Simulation summary

At the LAK level, AuCsSe (Cmcm) shows a formation energy of -1.00 eV per atom.

At the r²SCAN level, beta-yttrium disilicate (+2% (001) biaxial strain) shows a lattice constant a of 7.022 Å, a lattice constant b of 9.171 Å, a lattice constant c of 4.635 Å, a density of 3.941 g/cm³, a mean distance to the nearest neighbour of 1.746 Å and a shortest distance from Y to its first shell of neighbours of 2.257 Å. Experimentally, Y2Si2O7 (C2/m) has a = 6.875, b = 8.97, c = 4.721 Å (powder diffraction, on the paper's own axes). Experimentally, unstrained Y2Si2O7 (keiviite, monoclinic, thortveitite group, C2/m) has a density of 4.05 g/cm³.

At the PBEsol level, Ca$_{3}$Cd$_{2}$O$_{6}$Sr (C2) shows a formation energy of -2.35 eV per atom.

According to r²SCAN, fcc rhodium has a highest zone-centre vibration of the computed cell of 231.1 cm⁻¹, a Poisson's ratio (Hill average) of 0.260, a longitudinal speed of sound in a polycrystal of 6.348 km/s, a transverse speed of sound in a polycrystal of 3.618 km/s and an elastic Debye temperature of 499.5 K. In the lab, it shows a Poisson's ratio of 0.27, a longitudinal speed of sound of 6190 m/s, a transverse speed of sound of 3470 m/s, or 3.47 km/s and a Debye temperature of 480 K (compiled low-temperature limit).